Calculated properties

BaSrCaFeO5 [Imm2]
functional: PET-OMat-S (machine-learned potential)
remark: without LO-TO splitting
highest-frequency Γ mode without LO–TO splitting: 558 cm⁻¹

Rb2MoCl4Br2 [I4/mmm]
functional: PET-OMat-S (machine-learned potential)
remark: without LO-TO splitting
highest-frequency Γ mode without LO–TO splitting: 302 cm⁻¹

Al4N3P [P3m1], on the lattice of Ga4N3P
functional: PBEsol
remark: without LO-TO splitting
highest-frequency Γ mode without LO–TO splitting: 697 cm⁻¹

YBiO4 [I41/amd]
functional: r2SCAN
remark: without LO-TO splitting
highest-frequency Γ mode without LO–TO splitting: 716 cm⁻¹

FrKCl2 [R-3m]
functional: r²SCAN+D3(BJ)
remark: without LO-TO splitting
highest-frequency Γ mode without LO–TO splitting: 150 cm⁻¹

ordered PbS0.8Te0.2 [R-3m]
functional: PBEsol
remark: without LO-TO splitting
highest-frequency Γ mode without LO–TO splitting: 226 cm⁻¹

Cd2HgTe3 [Imm2]
functional: PBEsol
remark: without LO-TO splitting
highest-frequency Γ mode without LO–TO splitting: 153 cm⁻¹

Mg2Pd3Sb [P-3m1], +2.4% biaxial strain in the (0001) plane
functional: PET-MAD-S 1.6 (machine-learned potential)
remark: without LO-TO splitting
highest-frequency Γ mode without LO–TO splitting: 254 cm⁻¹

ilmenite-type SnTiO3 [R-3]
functional: PBEsol
remark: without LO-TO splitting
highest-frequency Γ mode without LO–TO splitting: 684 cm⁻¹
experimental value: highest zone-centre phonon = 706 cm⁻¹ (powder, 300 K, Raman)

La2Ir2Au [Immm]
functional: PET-OMat-S (machine-learned potential)
remark: without LO-TO splitting
highest-frequency Γ mode without LO–TO splitting: 143 cm⁻¹

Al3PAsSb [P3m1]
functional: PBEsol
remark: without LO-TO splitting
highest-frequency Γ mode without LO–TO splitting: 425 cm⁻¹

PbZnSe2 [P63mc]
functional: PBEsol
remark: without LO-TO splitting
highest-frequency Γ mode without LO–TO splitting: 209 cm⁻¹

NiAlSn [F-43m]
functional: PBEsol
remark: without LO-TO splitting
highest-frequency Γ mode without LO–TO splitting: 248 cm⁻¹

GaAlB3N5 [R3m], P = 20 GPa
functional: r2SCAN
remark: without LO-TO splitting
highest-frequency Γ mode without LO–TO splitting: 1304 cm⁻¹

Ba2Sc2O5 [P4/mmm], P = 9 GPa
functional: rigid-ion Morse (force field)
remark: without LO-TO splitting
highest-frequency Γ mode without LO–TO splitting: 938 cm⁻¹

Mn6N [P-31m], (0001)-plane biaxial strain: -1.6%
functional: r2SCAN
remark: without LO-TO splitting
highest-frequency Γ mode without LO–TO splitting: 682 cm⁻¹

InN [F-43m], -4.5% biaxial strain in the (110) plane, other dimensions held
functional: PBEsol
remark: without LO-TO splitting
highest-frequency Γ mode without LO–TO splitting: 536 cm⁻¹
experimental value: InN (F-43m): highest zone-centre phonon = 457 cm⁻¹ (film, Raman scattering)

CsNaHgSe2 [I-4m2]
functional: PET-OMat-S+D3(BJ) (machine-learned potential)
remark: without LO-TO splitting
highest-frequency Γ mode without LO–TO splitting: 225 cm⁻¹

Ba2P [I41/amd]
functional: HSE06
remark: without LO-TO splitting
highest-frequency Γ mode without LO–TO splitting: 206 cm⁻¹

α-PbO2, uniaxial [100] strain of +0.5%
functional: r2SCAN
remark: without LO-TO splitting
highest-frequency Γ mode without LO–TO splitting: 622 cm⁻¹
experimental value: unstrained PbO2 (P42/mnm): highest zone-centre phonon = 653 cm⁻¹ (Raman)

AgGaSe2 [P-4m2]
functional: BEEF-vdW
remark: without LO-TO splitting
highest-frequency Γ mode without LO–TO splitting: 253 cm⁻¹
experimental value: AgGaSe2 (I-42d): highest zone-centre phonon = 252 cm⁻¹ (by infrared spectroscopy)

ZrSn2S5Se [P3m1]
functional: r²SCAN+D3(BJ)
remark: without LO-TO splitting
highest-frequency Γ mode without LO–TO splitting: 354 cm⁻¹

TlInZnSiTe4 [I222], uniaxial [100] strain of +1%
functional: HSE06
remark: without LO-TO splitting
highest-frequency Γ mode without LO–TO splitting: 357 cm⁻¹

NbVMo2 [Fm-3m]
functional: r2SCAN
remark: without LO-TO splitting
highest-frequency Γ mode without LO–TO splitting: 277 cm⁻¹